Calculated properties

At the r2SCAN meta-GGA level, Fe6PdNi (P4/mmm) shows a total magnetic moment per atom of 2.26 μB per atom. According to rev-vdW-DF2, MnNiSe2 (R3m) has a total magnetic moment per atom of 0.80 μB per atom. According to rev-vdW-DF2, FeSe (Cmme) (+2.4% (001) biaxial strain, out-of-plane dimension fixed) has a total magnetic moment per atom of 0.00 μB per atom. At the DFT (PBE) level, KCo3Sn3 (Pmmn) shows a total magnetic moment per atom of 0.33 μB per atom. According to DFT (PBE), CaFe9Si2 (I41/amd) has a total magnetic moment per atom of 1.56 μB per atom. According to r2SCAN meta-GGA, Ag2CoSn (Fm-3m) has a total magnetic moment per atom of 0.46 μB per atom. In experiments on Fe (Im-3m), the saturation moment per atom is 2.22 μB (bulk). At the rev-vdW-DF2 level, bcc Fe (Im-3m) shows a total magnetic moment per atom of 2.13 μB per atom. In experiments on unstrained Co (P63/mmc), the saturation moment per atom is 1.72 μB (from saturation magnetisation). At the DFT-LDA level, hcp Co (P63/mmc) ((0001) in-plane biaxial strain of +2.4%) shows a total magnetic moment per atom of 1.54 μB per atom. According to rev-vdW-DF2, TiCl3 (P-31m) has a total magnetic moment per atom of 0.25 μB per atom. According to DFT (PBE), PdNi2 (Immm) (+1.5% [001] uniaxial strain) has a total magnetic moment per atom of 0.60 μB per atom. According to DFT (PBEsol), CeLi2P2 (P4/nmm) has a total magnetic moment per atom of 0.18 μB per atom. According to r2SCAN+rVV10, ReAg2Cl6 (R-3) (remark: not the ground state) has a total magnetic moment per atom of 0.33 μB per atom. According to r2SCAN meta-GGA, K5TlV2O7 (Pc) has a total magnetic moment per atom of 0.13 μB per atom. At the DFT (PBE) level, Co2AgPd (P-6m2) (-0.8% [1-100] uniaxial strain) shows a total magnetic moment per atom of 0.97 μB per atom. At the r2SCAN meta-GGA level, La3TiAl2O9 (Cmmm) (+1.6% (001) biaxial strain, out-of-plane dimension fixed) shows a total magnetic moment per atom of 0.07 μB per atom. According to DFT (PBEsol), Pb2RuNbO6 (P4/mcc) has a total magnetic moment per atom of 0.08 μB per atom. In the lab, unstrained FePt (P4/mmm) shows a net moment of 1.7 μB/atom. At the DFT (PBE) level, L10 FePt (P4/mmm) ((001) in-plane biaxial strain of -1.6%) shows a total magnetic moment per atom of 1.60 μB per atom. At the DFT (PBE) level, LiMnO2 (P2/c) shows a total magnetic moment per atom of 0.00 μB per atom. At the LDA+U level, BaSrMn2O6 (P-6m2) (spins alternating (0001) planes) shows a total magnetic moment per atom of 0.00 μB per atom. According to DFT-LDA, Ba2HfRuO6 (P4/mmm) (remark: not the ground state) has a total magnetic moment per atom of 0.05 μB per atom. According to DFT (PBE), BaFe2P2O8 (P-1) has a total magnetic moment per atom of 0.62 μB per atom. At the PBE+U level, BaEu2Rh4Ge16 (I4/mmm) shows a total magnetic moment per atom of 0.60 μB per atom. At the r2SCAN meta-GGA level, Fe2OSeI2 (P4mm) shows a total magnetic moment per atom of 0.88 μB per atom. At the DFT (PBEsol) level, Mg2Mn3AlTe8 (R-3m) shows a total magnetic moment per atom of 0.82 μB per atom. According to DFT (PBEsol), SrCaVMnO6 (Pmmm) (remark: doubtful) has a total magnetic moment per atom of 0.23 μB per atom. At the DFT (PBEsol) level, CaCu5-type LaNi5 shows a total magnetic moment per atom of 0.21 μB per atom. At the r2SCAN meta-GGA level, SrVGeO5 (C2/c) shows a total magnetic moment per atom of 0.12 μB per atom. According to DFT (PBE), K2MoCl6 (Fm-3m) ((111) in-plane biaxial strain of +2.25%) has a total magnetic moment per atom of 0.22 μB per atom. At the DFT (PBEsol) level, a sheet of VAsBr (+3% biaxial strain in its plane) shows a total magnetic moment per atom of 0.18 μB per atom. At the DFT (PBEsol) level, LiSbCr4O8 (Imm2) shows a total magnetic moment per atom of 0.00 μB per atom. According to DFT-LDA, MnTi2O4 (I-4m2) (fixed MnCr2O4 cell) has a total magnetic moment per atom of 0.09 μB per atom. At the r2SCAN meta-GGA level, Ba2MnCu2O5 (Cmmm) shows a total magnetic moment per atom of 0.48 μB per atom.